BAl3N4 in Pm was studied in WC, where its calculated direct band gap equals 4.134 eV. Within PBE+D3(BJ), Zn3Bi2S2Cl8 in #12 (biaxial ε∥ = -1%, (001) plane) is found to have a calculated direct band gap of 2.848 eV. YScInN3 in C2/m (at 12 GPa) was studied in PBEsol, where its calculated direct band gap equals 1.490 eV. Within PBE0@PBE, 1:2 ordered perovskite barium magnesium niobate (-2.4% strain applied along the [0001] axis) is found to have a calculated direct band gap of 5.489 eV. When unstrained LiF (Fm-3m) is measured, the band gap is 14.2 eV (single crystal, direct). Within GW (G0W0@PBE), lithium fluoride ((001) plane strained biaxially by +1%, remaining dimensions unchanged) is found to have a calculated direct band gap of 13.13 eV. Ga8Se7S in #156 (P = 1.5 GPa) was studied in r2SCAN+D3(BJ), where its calculated direct band gap equals 1.271 eV. When Cd0.5Zn0.5S0.5Se0.5 (wurtzite, P63mc) is measured, the band gap is 2.43 eV (film, 300 K, optical transmission). Within WC, CdZnSSe in P3m1 (on the lattice of HgZnSSe) is found to have a calculated direct band gap of 0.990 eV. HfSnO4 in R-3m (at 15 GPa) was studied in HSE06@PBE, where its calculated direct band gap equals 4.751 eV.